OFR2 predicts that W (Im-3m, cubic) has an average DOS within approximately ±0.2 eV of the Fermi level of 0.439 states/eV per atom, a Fermi velocity averaged over the Fermi surface of 8.181 10⁵ m/s, a ħω_p (directional average) of 7.582 eV and a direction-averaged ρλ of 8.451 10⁻¹⁶ Ω m². As measured, W (Im-3m) has a plasma energy of 6.41 eV (Drude fit by eye to infrared optical constants). As measured, W (Im-3m) has a product of resistivity and mean free path of 10.1 10⁻¹⁶ Ω m² (film, by Fuchs' model, Fuchs-Sondheimer fit of resistivity against thickness).